* In<sub>2</sub>SeS, atomically thin sheet: HSE06@PBE (remark: doubtful) electron affinity 4.05 eV
* Ge<sub>3</sub>Si<sub>3</sub>N<sub>8</sub> (Pm), uniaxially strained by +1% along [001], zero transverse strain: PBEsol calculated energy band gap 3.05 eV
* C54 titanium disilicide, ε_[100] = -1.5%, uniaxial: optB88-vdW density of states N(E) averaged over approximately E<sub>F</sub> ± 0.2 eV 0.383 states/eV per atom, E<sub>strain</sub> 2.655 meV atom⁻¹, stress along the uniaxial loading direction (positive for tension) -3.931 GPa
* MgZn (R-3m): r2SCAN calculated energy band gap 0.00 eV; vs observed: MgZn (phase not stated): band gap 0 eV (metallic, no gap)
* CsO<sub>3</sub>Br (R3m): PBE softest optical mode frequency at q = 0 (negative if unstable) 56.11 1/cm
* Sn<sub>2</sub>Si<sub>4</sub>CGe<sub>5</sub> (Cm): PET-MAD-S 1.6 (machine-learned potential) (remark: without LO-TO splitting) ω<sub>max</sub>(Γ) 565 1/cm
* Ca<sub>2</sub>PH (P3m1): PBE calculated smallest valence-to-conduction band gap at the same k-point 1.763 eV
* CoFe (Cmm2), +1.5% (010) biaxial strain: PBEsol atomic volume 11.1 Å³/atom; vs observed: unstrained CoFe (Pm-3m): volume 11.66 Å³/atom (diffraction)
* La<sub>2</sub>MnTiS<sub>6</sub> (Fm-3m): r2SCAN density of states N(E) averaged over approximately E<sub>F</sub> ± 0.2 eV 0.204 states/eV per atom, near-E<sub>F</sub> spin polarization 1.38 %, maximum atom-resolved spin moment 3.892 Bohr magnetons
* PtPdSi<sub>2</sub> (Pmn2<sub>1</sub>), ε_[100] = -1.5%, uniaxial: r2SCAN cell parameter a 3.510 Å, cell length b 5.609 Å, lattice parameter c 6.053 Å, mass per unit volume 9.967 g/cm^3, mean nearest-neighbour (NN) spacing 2.429 Å, shortest bond length from Pd to its first coordination sphere 2.418 Å
* HfZr<sub>3</sub>N<sub>4</sub> (C2/m), ε_[100] = -3%, uniaxial: PET-MAD-S 1.6 (machine-learned potential) atomic volume 11.9 Å³/atom
* C15 yttrium dialuminide: LDA density of states N(E) averaged over approximately E<sub>F</sub> ± 0.2 eV 0.601 states/eV per atom
* PbGaSnH (P3m1): PBE (remark: doubtful) softest optical mode frequency at q = 0 (negative if unstable) -67.46 1/cm
* CdMnSe<sub>2</sub> (R-3m), uniaxially strained by +1.5% along [0001], zero transverse strain: PBE total magnetic moment per atom 0.00 μB per atom
* In<sub>2</sub>GaAlO<sub>6</sub> (Cm): HSE06@PBE calculated smallest valence-to-conduction band gap at the same k-point 3.192 eV
* germanium (P6<sub>3</sub>/mmc): r2SCAN softest optical mode frequency at q = 0 (negative if unstable) -56.96 1/cm
* Bi2OSeTe (R3m): r²SCAN+rVV10 (remark: doubtful: it includes the strain energy of another functional's geometry) formation energy from the elements -0.54 eV per atom
* CoNi<sub>3</sub>Mn<sub>4</sub>O<sub>12</sub> (C2/m): PBE+U formation energy from the elements -1.45 eV per atom
* hexagonal Ta5Si3 (P63/mcm): PBE density of states N(E) averaged over approximately E<sub>F</sub> ± 0.4 eV 0.612 states/eV per atom
* InAlN<sub>2</sub> (I-42d): PET-MAD-S 1.6+D3(BJ) (machine-learned potential) formation energy from the elements -0.90 eV per atom
* GeBiGa<sub>3</sub>Te<sub>7</sub> (P3m1): rev-vdW-DF2 calculated energy band gap 0.00 eV
* Ga<sub>2</sub>Al<sub>2</sub>B<sub>3</sub>As<sub>7</sub> (I-4m2): PET-OMat-S (machine-learned potential) atomic volume 19.2 Å³/atom
* SiSn (Cm): PBE total density of states (TDOS) at E<sub>F</sub> 0.434 states/eV per atom
* lithium scandate (P-6m2): rigid-ion Morse (force field) atomic volume 11.5 Å³/atom